First-principles data

* europium(II) bromide (#225): r2SCAN calculated energy band gap 1.4 eV
* Y3Ru2Cu (#123): r2SCAN calculated energy band gap 0.0 eV
* tetragonal barium molybdate: r2SCANh calculated energy band gap 5.4 eV; vs experiment: optical gap = 4.5 eV (scheelite, powder, ball-milled 5 h at 500 rpm, crystallite size 24 nm, UV-Vis absorption)
* Tm3Ir (Pnma): r2SCAN (remark: 4f levels left out) calculated energy band gap 0.0 eV
* Gd3GaO (#221): HSE06 calculated energy band gap 0.0 eV
* trirutile magnesium tantalate: HSE06 calculated energy band gap 4.5 eV; vs experiment: band gap = 4.28 eV (absorption edge in optical transmission)
* Bi2SiSe4 (#160): HSE06 (remark: without spin-orbit coupling) calculated energy band gap 0.5 eV
* Rh2IrTe6 (#12): optB86b-vdW calculated energy band gap 0.0 eV